The (11-20) surface of ZrMoN2 (P-6m2) (9.0 Å film) was studied in MACE-MPA-0 (machine-learned potential), where its surface energy γ equals 1.21 J/m2.
Within GGA-PBE, the (010) surface of Hf3ZrCN (Amm2) (7.5 Å film) is found to have an E_vac − EF of 2.79 eV.
Within SevenNet-l3i5 (machine-learned potential), the (11-20) MoN surface (P6_3/mmc) (4.3 Å thin film) is found to have a surface energy γ of 1.93 J/m2.
Within PBE+D3(BJ), the (110) surface of C (Fd-3m) (3.8 Å film, hydrogen-capped) is found to have an ionisation energy of 3.86 eV.
Within GGA-PBEsol, the (0001) LiHg3 surface (P6_3/mmc) (9.6 Å thin film) is found to have an E_vac − EF of 4.07 eV.
the (100) Al3PAs2 surface (I-4m2) (6.0 Å thin film) was studied in PBEsol+D3(BJ), where its electron affinity χ equals 5.01 eV.
The neutral W vacancy (VW) in ordered W0.5Mo0.5Te2 (P-6m2) (supercell of 24 atoms) was studied in rev-vdW-DF2, where its mean radial shift ⟨Δr⟩ of the defect's first neighbours (negative if inward) equals -0.074 angstrom and its largest atomic shift in the host crystal equals 0.274 angstrom.
Within B3LYP, a sheet of ZnSn3O4 (I4mm) (layer count 3) (remark: doubtful) is found to have an electron affinity χ of 3.19 eV.
Within GGA-PBE, Al substituting for Ge (AlGe) in GeSi2O6 (C2) (sublattice concentration 1/4) is found to have a substitution energy of -1.33 eV.
the (11-20) ordered In0.8Ga0.2P surface (R3m) (8.3 Å thin film) was studied in r2SCAN meta-GGA (remark: doubtful: it includes the strain energy of another functional's geometry), where its surface energy γ equals 0.69 J/m2.
The (100) surface of Li2GeO3 (Cmc21) (9.7 Å film) was studied in r2SCAN meta-GGA, where its electron affinity χ equals 1.94 eV.
When In0.5Al0.5P (zincblende random alloy, F-43m) is measured, the smallest direct gap is 2.6 eV (film, low-temperature optical absorption). CuPt-ordered In0.5Al0.5P was studied in GGA-PBE, where its computed bandgap energy equals 1.41 eV.
Within PET-MAD-S 1.6 (machine-learned potential), Mg2CuAuF6 (Fm-3m) (remark: doubtful: the cell and its end members may not have kept one structure) is found to have a mixing enthalpy with respect to Pm-3m MgAuF3 and Pm-3m MgCuF3 of 3.238 meV atom⁻¹.
A sheet of ordered As2S1.5Se1.5 (Cm) (layer count 1) was studied in PBE+D3(BJ), where its conduction-band effective mass equals 0.15 mₑ.
the (10-10) MoP surface (P6_3/mmc) (11.1 Å thin film) was studied in revPBE (remark: doubtful: it includes the strain energy of another functional's geometry), where its surface energy γ equals 1.30 J/m2.
Within GGA-PBE, HfMn5As4 (Cm) is found to have a net spin moment of 1.14 μB/atom.
Within SevenNet-0+D3(BJ) (machine-learned potential), a neutral Se vacancy (site 1 of 3) in nevskite (BiSe) (P-3m1) (36-atom cell, Se-rich) is found to have an E_form of 1.69 eV.
In experiments on the (110) surface of InP (F-43m), the surface energy is 0.86 J/m² (single crystal, (110) face, indentation bend fracture). Within optB86b-vdW, the (110) ZB InP surface (12.5 Å thin film) (remark: doubtful: it includes the strain energy of another functional's geometry) is found to have a surface energy γ of 0.77 J/m2.
A sheet of CrSBr (Pmmn) (layer count 1) was studied in DFT-LDA, where its cleaving energy equals 0.16 J/m2.
Within GGA-PBE, W substituting for Hf (WHf) (14-fold site) in Hf5Sb4 (P6_3/mcm) (sublattice concentration 1/20) is found to have a substitution energy of 2.40 eV.
the (100) ordered InP0.4Sb0.6 surface (Imm2) (6.6 Å thin film) was studied in HSE03, where its ionisation energy equals 5.13 eV.
Within optB88-vdW, Sn substituting for Ge in Y2Ge2Te5 (P-3m1) (1 in 8) is found to have a computed max. energy gap near EF of 0.897 eV and a computed energy of the lowest unoccupied state relative to the highest occupied state of 0.897 eV.
Measurements on RuO2 (P42/mnm) find a volume of 10.46 Å³/atom (diffraction). rutile-type RuO2 was studied in GGA-PBE, where its average volume per atom equals 10.7 Å3/atom.
MgCdZnTe3 (P6_3mc) was studied in GGA-PBEsol, where its a equals 4.465 angstrom, its lattice constant c equals 22.12 angstrom, its density ρ equals 5.086 g/cm³, its ⟨dNN⟩ equals 2.712 angstrom and its shortest interatomic distance equals 2.638 angstrom.
Within PBE+D3(BJ), YTaBr7Cl (P1) is found to have an average volume per atom of 32.1 Å3/atom.
Within revPBE+D3(BJ), a sheet of ordered In0.75Ga0.25Se (Cm) (layer count 2) (remark: doubtful) is found to have an electron affinity χ of 4.60 eV.
N substituting for S (NS) (site 1 of 3) in HfSSe (Cm) (doped with 16.7% nitrogen) was studied in r²SCAN+rVV10, where its computed max. energy gap near EF equals 1.206 eV and its computed energy of the lowest unoccupied state relative to the highest occupied state equals 0.000 eV.
Within DFT-LDA, GeSi2N4 (Pm) (remark: doubtful: it includes the strain energy of another functional's geometry) is found to have a heat of formation of -1.03 eV/atom.
Within r2SCAN meta-GGA, TaW (P2/m) is found to have a near-Fermi-level density of states (DOS, window half-width ≈ 0.2 eV) of 0.730 states/eV per atom.
Within PBE+D3(BJ), a sheet of Zr2TiSSe5 (Cm) (layer count 2) is found to have an E_vac − EF of 5.38 eV.
Within AM05, the (11-20) ZrMoCN surface (P3m1) (9.0 Å thin film) (remark: doubtful: it includes the strain energy of another functional's geometry) is found to have a surface energy γ of 2.81 J/m2.
Co substituting for Fe (CoFe) in cubic FeS2 (sublattice concentration 1/8) was studied in MACE-MPA-0 (machine-learned potential), where its substitution energy equals 0.31 eV.